Formula  Symmetry  Case  Theory  Remark  Result  experiment
TiSOCl₆  P1̄  at 2 GPa  HSE06+D3(BJ)  -  calculated minimum direct band gap 3.605 eV  -
C₇H₅Br₂NO₂  P1̄  -3% uniaxial strain along [001], other dimensions held  DD-r2SCANH  -  calculated minimum direct band gap 5.003 eV  -
Ti₂Pt₂S₆TeSe  P1  -  rVV10  doubtful: the gap is so narrow that the bands may be crossed or inverted  calculated minimum direct band gap 0.408 eV  -
TiO₃  Cmcm  -  GFN1-xTB (tight binding)  -  calculated minimum direct band gap 2.012 eV  -
In₂PdHg₂Cl₈  C2/m  -  DD-r2SCANH  -  calculated minimum direct band gap 3.061 eV  -
BeMnS₂  I4̄2d  -  r2SCAN meta-GGA  -  calculated minimum direct band gap 2.885 eV  -
9R-ZnS  -  -  DFT (PBEsol)  -  calculated minimum direct band gap 2.132 eV  ZnS (cubic, F-43m): band gap = 3.8 eV (single crystal)
Ga₅P₃As₂  C2  -  rSCAN  -  calculated minimum direct band gap 1.810 eV  GaP0.6As0.4 (alloy, F-43m): smallest direct gap = 2.16 eV (polycrystal, 1e+17 carriers per cm³, 300 K, electroreflectance)
MoS₂  P6̄m2  -  r2SCANh  -  calculated minimum direct band gap 2.260 eV; median ħω of optical transitions 4.836 eV  -
Si₂H₂Cl₄  P2₁/c  at 3 GPa  HISS  -  calculated minimum direct band gap 6.354 eV  -
Ag₂AlGaS₄  I4̄  -  MS2  -  calculated minimum direct band gap 1.867 eV  -
Rb₂Pt₃S₄  Fmmm  -1% biaxial strain in the (001) plane  HSE06@PBE  -  calculated minimum direct band gap 2.524 eV  -
Lu₃O₄Br  P4/mmm  -  BLYP  -  calculated minimum direct band gap 1.920 eV  -
InGa₃N₄  Pmm2  -  HSE06 hybrid DFT  -  calculated minimum direct band gap 2.035 eV  InGa3N4 (alloy, P63mc): band gap = 2.55 eV (film, 105 nm, 295 K, optical transmission)
cubic Na₃SbSe₄  -  at 4.5 GPa  DFT-LDA  -  calculated minimum direct band gap 0.551 eV  -
Cs₂Cu₂Cd₂Se₃S  Cm  +2.25% uniaxial strain along [100], other dimensions held  vdW-DF-C09  -  calculated minimum direct band gap 1.803 eV  -
Al₆N₅P  R3  -  HSE06 hybrid DFT  -  calculated minimum direct band gap 3.813 eV; Hill shear modulus 103.6 GPa; modulus of elasticity (Hill average) 260.2 GPa; C11 335.7 GPa; C12 123.1 GPa; C13 88.88 GPa  -
As₂Se₃  -  two-dimensional (2D) nanosheet, +1.2% biaxial strain in its plane  DFT (PBEsol)  -  calculated minimum direct band gap 0.797 eV  -
Sr₆TeS₄Se  C2/m  at 1.5 GPa  SCAN  -  calculated minimum direct band gap 2.794 eV  -
Ce₂HfO₆  P3̄m1  -2% uniaxial strain along [0001]  DFT-LDA  -  calculated minimum direct band gap 1.773 eV  -
Na₃TaF₈  C2/c  at 4 GPa  GW (G₀W₀@PBE)  -  calculated minimum direct band gap 9.307 eV  -
Sr₃Al₃Si₂VO₁₄  P321  -  DFT (PBEsol)  -  calculated minimum direct band gap 2.021 eV  -
InSe  C2/m  +1% uniaxial strain along [100]  EV93  -  calculated minimum direct band gap 1.681 eV  unstrained InSe (rhombohedral, R3m): smallest direct gap = 1.35 eV
BiO₂  C2/c  -3% biaxial strain in the (100) plane  HLE16  -  calculated minimum direct band gap 1.597 eV  unstrained BiO2 (C2/c): optical gap = 2.0 eV (at an unstated temperature)
La₂Te₂S  R3̄m  -  r2SCAN+D3(BJ)  -  calculated minimum direct band gap 1.481 eV  -
zinc-blende BeSe  F4̄3m  -3% biaxial strain in the (111) plane, other dimensions held  r2SCAN meta-GGA  -  calculated minimum direct band gap 4.974 eV  unstrained BeSe (zincblende, F-43m): smallest direct gap = 5.5 eV (direct gap at zone centre)
CH₃BrClF  Pnma  -  DD-RSH-CAM  -  calculated minimum direct band gap 6.403 eV  -
CaTl₂Se₂O₈  R3̄m  -  HSE06 hybrid DFT  -  calculated minimum direct band gap 5.634 eV  -
Mg₃Y₂LuN₃O₃  C2/m  -  HISS  -  calculated minimum direct band gap 2.765 eV; hole effective mass (harmonic mean over directions) 0.378 m_e  -
CsRbNaAs  P6₃mc  at 4 GPa  DD-r2SCANH  -  calculated minimum direct band gap 1.657 eV  -
BaSr₃O₃  Imm2  +0.5% biaxial strain in the (001) plane  r2SCAN meta-GGA  -  calculated minimum direct band gap 0.453 eV  -
zinc-blende BN  -  -  GW (G₀W₀@PBE)  -  calculated minimum direct band gap 11.04 eV  BN (hexagonal (h-BN), P63/mmc): smallest direct gap = 6.45 eV (film, doped, 300 K, photocurrent excitation spectroscopy)